Calculated properties

Formula	Space group	Theory	Result	measured
LiLa2AgO2S2	P-4m2	DFT (r2SCAN)	m_e* 0.47 m₀	-
NbScZn4	F-43m, No. 216	DFT (r2SCAN)	electronic density of states at the Fermi level N(E_F) 0.32 per eV per atom	-
Si	Ia-3, No. 206	DFT (r2SCAN)	total solar absorptance of an opaque surface 55 %; VLT (10 nm film) 25 %; absorptive part ε_2 of the interband dielectric function averaged from 800 to 2500 nm 2.1	-
Al2Ni5Zn	I4/mmm, No. 139	DFT (r2SCAN)	intensity reflection coefficient at 450 nm 51 %; intensity reflection coefficient at 550 nm 57 %; intensity reflection coefficient at 633 nm 60 %; intensity reflection coefficient at 650 nm 60 %	-
Tm2O2(CN2)	P-3m1	DFT (r2SCAN)	stiffness matrix element C11 210 GPa; stiffness matrix element C12 104 GPa; stiffness matrix element C13 96.8 GPa; stiffness matrix element C33 276 GPa; stiffness matrix element C44 9.5 GPa; stiffness matrix element C14 -3.7 GPa	-
Ba2O6SbZn	R-3m, No. 166	DFT (r2SCAN)	magnetic moment per atom 0.0 μ_B/atom	-
Ca2Ni4Ge3Si	P-4m2	DFT (r2SCAN)	shear modulus G 46.5 GPa; tensile modulus 122 GPa; Poisson's coefficient ν 0.31; volumetric mass density 5.90 g cm⁻³; incompressibility K 109 GPa; elastic anisotropy (universal index) 0.70	-
PSi	R3m, No. 160	hybrid DFT (HSE06)	theoretical energy gap 0.9 eV	PSi (Cmc21): band gap = 1.71 eV